First-principles data

AgPbF$_4$ (space group No. 140) by r2SCAN => calculated band gap 0.92 eV
PbAlB2O5F (space group Pmn21) by HSE06 => calculated band gap 4.24 eV
LiBaTaSe$_4$ (space group No. 23) by r²SCANh => calculated band gap 2.56 eV
Li$_4$HgAs$_2$Se$_8$ (space group No. 81) by DD-r²SCANH with spin-orbit coupling => calculated band gap 2.46 eV
KLi$_4$BiI$_2$ (space group No. 160) by r²SCAN+rVV10 => calculated band gap 1.39 eV
Tb2O2S (space group P-3m1) by GW (G0W0 from r²SCAN) (remark: 4f levels left out) => calculated band gap 4.79 eV
KRhF$_4$ (space group No. 15) by HSE06 => calculated band gap 3.20 eV
CsCaBi (space group No. 129) by HSE06 with spin-orbit coupling => calculated band gap 1.14 eV
Li$_2$InPb (space group No. 123) by r2SCAN => calculated band gap 0.00 eV
BaCdSn2Se6 (space group P1) by r²SCAN+rVV10 => calculated band gap 1.60 eV
LiCoSbO$_4$ (space group No. 12) by r2SCAN => calculated band gap 1.11 eV
CaBiO$_2$I (space group No. 107) by G0W0 with spin-orbit coupling => calculated band gap 3.20 eV
MnTe (space group P4/nmm) by HSE06 => calculated band gap 2.12 eV [observed: MnTe (P63/mmc): band gap = 1.27 eV]
NaFeAlH6 (space group F-43m) by PBE => calculated band gap 0.00 eV
Bi$_2$Al$_5$Se$_8$Br$_5$ (space group No. 156) by HSE06 => calculated band gap 0.57 eV
Bi$_2$SeS$_2$ (space group No. 166) by HSE06 => calculated band gap 1.35 eV
K2MnCl2F4 (space group I4/mmm) by HSE06 => calculated band gap 3.23 eV
YFe$_4$As$_2$ (space group No. 58) by r2SCAN => calculated band gap 0.00 eV
LuGaO$_3$ (space group No. 194) by HSE06 => calculated band gap 4.22 eV
LiMgH$_2$(BH$_4$) (space group No. 5) by r2SCAN => calculated band gap 3.45 eV
Pt$_3$S$_2$Br$_2$ (space group No. 71) by HSE06+D3 => calculated band gap 1.53 eV
Mg$_2$SiSe$_4$ (space group No. 62), no spin by HSEsol => calculated band gap 3.01 eV
Na$_2$Sr$_2$NCl$_3$ (space group No. 166) by r2SCAN => calculated band gap 2.31 eV
CoCrF$_6$ (space group No. 2) by r²SCAN+U => calculated band gap 0.99 eV
LiScAl2O5 (space group Cmcm) by HSE06 => calculated band gap 4.70 eV
Pb$_2$GaCl$_7$ (space group No. 11) by r²SCAN+rVV10 => calculated band gap 4.25 eV
NaCu$_2$InI$_6$ (space group No. 146) by HSE06 => calculated band gap 1.94 eV
BaYCuSe$_3$ (space group No. 63) by HSE06 => calculated band gap 1.77 eV
CaMgTe$_2$ (space group No. 113) by HSE06 => calculated band gap 2.06 eV
AgF$_2$ (argentic fluoride) (space group No. 140) by HSE06 => calculated band gap 1.00 eV [observed: AgF2 (alpha-AgF2, Pbca): band gap = 2.2 eV (ceramic, spectroscopic ellipsometry)]
NaPtAs (space group P213) by r2SCAN => calculated band gap 0.00 eV
YCuZn$_3$Te$_5$ (space group No. 156) by HSE06 => calculated band gap 1.11 eV